| compound | symmetry | system | functional | remark | result | measured |
|---|---|---|---|---|---|---|
| CrMnO₄ | Cmmm | - | DFT (LDA) | doubtful: it includes the strain energy of another functional's geometry | E_form -2.05 eV atom⁻¹ | - |
| AlCo | Pm3̄m | with the lattice vectors of TiCo | PET-OMat-S (machine-learned potential) | - | longitudinal sound velocity vl (polycrystalline) 5.776 km s⁻¹; isotropic aggregate VS 3.362 km s⁻¹; Debye temperature ΘD from the average sound velocity 469.1 K | unstrained AlCo (Pm-3m): Debye temperature 630 K (calorimetric, adiabatic low-temperature calorimetry) |
| YAl₃N₄ | Cm | - | DFT-PBEsol | - | lowest optical phonon frequency at Γ (imaginary shown as negative) 139.9 cm-1; one-third of the trace of the high-frequency dielectric tensor 5.522; long-wavelength index of refraction (isotropic average) 2.350 | - |
| ZnLa₂P₂Te | P6̄m2 | -0.75% (0001) biaxial strain | DFT-PBE | - | energy relative to the unstrained structure 0.895 meV/atom; mean in-plane stress σ∥ (positive = tensile) -0.529 GPa | - |
| BiVSe₄ | P2₁/m | initial symmetry P21/m | DFT-PBEsol | - | minimum distance from Bi to any other atom 2.754 Å | - |
| ordered In₀.₅Ga₀.₅S | - | isolated sheet | GLLB-SC | doubtful | harmonic average of the effective mass of holes over crystal directions 3.638 m_0 | - |
| HgCd₃S₂Se₂ | P3m1 | with the lattice vectors of HgZn₃S₂Se₂ | DFT-HSE06 | - | computed band-gap energy 1.54 eV | - |
| Hg₃Zn₃SeTe₅ | P3m1 | - | MACE-MPA-0+D3(BJ) (machine-learned potential) | - | C44 12.93 GPa; Poisson's ratio (Hill) 0.355; longitudinal sound velocity vl (polycrystalline) 3.133 km s⁻¹; isotropic aggregate VS 1.486 km s⁻¹; Debye temperature ΘD from the average sound velocity 158.7 K | - |